formula & space group & system & method & remark & result & expt. \\
\hline
AgW3 & P2/m & under 7.5 GPa & rev-vdW-DF2 & - & electronic density of states near the Fermi level (within about 0.2 eV) 0.627 states/eV per atom & - \\
Ti2SnBa3O9 & P4/mmm & -1.6% axial strain in the [001] direction & GGA-PBE & - & electron effective mass 0.67 m_e & - \\
MnPbCl2I2 & - & 2D form & r²SCAN & - & largest local spin magnetic moment μ_spin 4.414 Bohr magnetons & - \\
titanium monoaluminide (TiAl) & P-6m2 & under 4 GPa & MEAM (force field) & - & volume 16 Å^3/atom & - \\
WSe2 & - & sheet & GGA-PBEsol & - & lattice parameter along the a axis 3.247 Å; cell length b 5.878 Å; average distance from each atom to its closest neighbor 2.535 Å; distance between the outermost atomic planes 3.764 Å; minimum distance from W to its nearest neighbors 2.506 Å; largest W–ligand distance in the first coordination shell 2.768 Å & - \\
hexagonal diamond elemental silicon & - & +1.2% (0001) biaxial strain & SevenNet-0 (machine-learned potential) & - & volume 21 Å^3/atom & unstrained Si (Fd-3m): volume 20.02 Å³/atom (298 K, diffraction) \\
B2NP & P-6m2 & under 2 GPa & GFN1-xTB (tight binding) & - & minimum optical phonon frequency ω_min at the Γ point (imaginary modes negative) -482.4 cm⁻¹ & - \\
Ga2AlPAs2 & Imm2 & - & PET-OMAD-S (machine-learned potential) & without LO-TO splitting & top zone-centre optical mode 411 cm⁻¹ & - \\
AlB2N3 & R32 & - & r2SCAN+rVV10 & - & calculated smallest direct gap 1.755 eV & - \\
bcc Fe & Im-3m & - & AM05 & - & C44 121.1 GPa; largest local spin magnetic moment μ_spin 2.159 Bohr magnetons; Poisson's ratio (Voigt–Reuss–Hill average) 0.293; polycrystalline longitudinal elastic wave velocity v_l 6.270 km s⁻¹; v_t (polycrystal) 3.395 km s⁻¹; Θ_D (elastic) 509.5 K & C44 116 GPa (α (ferrite), single crystal), ordered moment 2.22 μB (bcc, for Fe, polarised neutron diffraction), Poisson's ratio 0.29 (α, bcc), longitudinal speed of sound 5.96 km/s, transverse speed of sound 3.23 km/s (293 K, isotropic solid), Debye temperature 470 K (compiled low-temperature limit) \\
Ga5AlAs6 & Pm & - & GGA-PBEsol & - & electron effective mass 0.04 m_e & - \\
PbAg2ZrTe4 & Cmm2 & - & GGA-PBE & - & electron effective mass 1.61 m_e & - \\
GeSi2N4 & Pm & +3% equibiaxial strain in (001), other strain components zero & GFN1-xTB (tight binding) & - & electron effective mass 0.77 m_e & - \\
iridium dioxide (IrO2) & P4_2/mnm & -2% (110) biaxial strain & r²SCAN & - & electronic density of states near the Fermi level (within about 0.2 eV) 0.470 states/eV per atom; strain-induced change in total energy 21.25 meV atom⁻¹; average in-plane normal stress (+ tensile, − compressive) -16.04 GPa & - \\
PtIrMn6 & P-6m2 & +1.5% (0001) biaxial strain & r²SCAN & - & density of states at the Fermi level 0.856 states/eV per atom & - \\
ordered Sn0.75Si0.25O2 & R-3 & +2.4% equibiaxial strain in (0001), other strain components zero & vdW-DF2 & - & electron effective mass 0.13 m_e & - \\
Sn2Zn2GeO8 & C2/m & - & r²SCAN & - & calculated bandgap 1.8 eV & - \\
ordered GaSe0.5S0.5 & P3m1 & ordered P3m1 structure with 17% unlike-atom pairs & PBE+D3(BJ) & - & calculated bandgap 1.0 eV & - \\
ordered Hf0.5Zr0.5O2 & P-4m2 & +2.4% (100) biaxial strain & GLLB-SC & - & calculated bandgap 7.3 eV & - \\
Mo4SSe7 & P3m1 & - & GGA-PBE & - & calculated smallest direct gap 1.019 eV & - \\
Ti3Sr2BaO9 & P4/mmm & +1.5% axial strain in the [110] direction & GGA-PBEsol & - & volume 12 Å^3/atom & - \\
SnAl2BaO6 & I-42m & - & revTPSS & - & volume 11 Å^3/atom & - \\
dicopper oxide (Cu2O) & Pn-3m & +2.4% equibiaxial strain in (110), other strain components zero & HSE06 & - & calculated smallest direct gap 1.801 eV & unstrained Cu2O (cuprite, Pn-3m): band gap 2.1 eV \\
GeSiN2O & Cm & -1% (001) biaxial strain & HSE06@PBE & - & calculated bandgap 5.3 eV & - \\
CdCl2-type NiCl2 & R-3m & -4.5% biaxial strain in the (0001) plane & MACE-MPA-0+D3(BJ) (machine-learned potential) & - & minimum optical phonon frequency ω_min at the Γ point (imaginary modes negative) 155.6 cm⁻¹ & - \\
Mo2SSe3 & P3m1 & -1.5% biaxial strain in the (0001) plane & PBE+D3(BJ) & - & calculated smallest direct gap 1.375 eV & - \\
MnFe2Al & I4/mmm & - & LDA & doubtful & volume 11 Å^3/atom & - \\
WNbS2Se2 & P3m1 & -2.4% equibiaxial strain in (0001), other strain components zero & LDA & - & electronic density of states near the Fermi level (within about 0.2 eV) 0.466 states/eV per atom & - \\
CaCu5-type LaNi5 & P6/mmm & +1% biaxial strain in the (0001) plane, other dimensions held & GGA-PBEsol & - & electronic density of states near the Fermi level (within about 0.2 eV) 1.033 states/eV per atom; spin polarization P close to the Fermi level -26.68 %; largest local spin magnetic moment μ_spin 0.310 Bohr magnetons; strain-induced change in total energy 2.720 meV atom⁻¹; average in-plane normal stress (+ tensile, − compressive) 3.302 GPa & - \\
MoW2Si6 & C222 & under +1.5% shear between [001] and [010] & GGA-PBEsol & - & strain-induced change in total energy 1.381 meV atom⁻¹; shear stress 2.213 GPa & - \\
Zn4Mg3O7 & Cm & ordered Cm structure with 48% unlike-atom pairs & PBE0@PBE & - & calculated bandgap 4.1 eV & - \\
Ni3O4 & I41/amd & on the lattice of Mn3O4 & HSEsol & - & largest local spin magnetic moment μ_spin 1.690 Bohr magnetons & - \\